Calculated properties

Ni3Fe2 (P-3m1, no. 164) (-1.5% biaxial strain in the (0001) plane) was studied in PBE, where its computed VBM–CBM gap equals 0.0 eV.

Within PW91+SOC, a two-dimensional (2D) nanosheet of Zn2PCl (on the lattice of Zn2PBr) (remark: doubtful: the gap is so narrow that the bands may be crossed or inverted) is found to have a computed VBM–CBM gap of 0.1 eV.

Cd3MgTe4 (Cm, no. 8) was studied in HSE06@PBE, where its computed VBM–CBM gap equals 1.9 eV.

SnSi5 (P3m1, no. 156) was studied in HSE06@PBE, where its computed VBM–CBM gap equals 0.6 eV.

A sheet of InTe (+2% biaxial strain in its plane) was studied in PBE0@PBE, where its computed VBM–CBM gap equals 2.2 eV.

Within HSE06@PBE, InPS4 (I-4) (+0.75% biaxial strain in the (100) plane) is found to have a computed VBM–CBM gap of 3.4 eV. In experiments on unstrained InPS4 (I-4), the band gap is 3.44 eV.

In2SbAs (P-4m2, no. 115) was studied in PBE+D3, where its computed VBM–CBM gap equals 0.0 eV. In experiments on InAs0.50Sb0.50 (alloy, zinc blende, F-43m), the band gap is 0.11 eV (film, 5 K, magneto-infrared transmission).

MgSiO3 ilmenite was studied in r²SCAN, where its computed VBM–CBM gap equals 7.1 eV. As measured, MgSiO3 (enstatite, Pbca) has a band gap of 8.8 eV (300 K, normal-incidence specular reflectance).

ZrHf3Se8 (C2/m, no. 12) was studied in HSE06@PBE (remark: doubtful: the step to a band edge, which was taken from another method's bands, may not hold here), where its computed VBM–CBM gap equals 0.9 eV.

Al3SbAs2 (P3m1, no. 156) was studied in PBEsol, where its computed VBM–CBM gap equals 0.7 eV.

Within r²SCAN, ScHgF4 (R-3m, no. 166) is found to have a computed VBM–CBM gap of 0.0 eV.

Within HSE06@PBE, Ge (Cmcm, no. 63) (remark: doubtful: the step to a band edge, which was taken from another method's bands, may not hold here) is found to have a computed VBM–CBM gap of 0.7 eV.

Within PBE0@PBE, PbZnSSe (P3m1) (+0.75% uniaxial strain along [1-100]) (remark: doubtful: the step to a band edge, which was taken from another method's bands, may not hold here) is found to have a computed VBM–CBM gap of 1.0 eV.

cubic perovskite TiCaO3 (at 16 GPa) was studied in PBEsol, where its computed VBM–CBM gap equals 2.0 eV. In experiments on TiCaO3 (Pnma) at ambient pressure, the band gap is 3.4 eV (ceramic, approximate).

Within HSE06@PBE, Sn3GeO8 (Pmmm, no. 47) is found to have a computed VBM–CBM gap of 2.2 eV.

MoZrCrN3 (P3m1) was studied in HSE06 (remark: not the ground state), where its computed VBM–CBM gap equals 0.0 eV.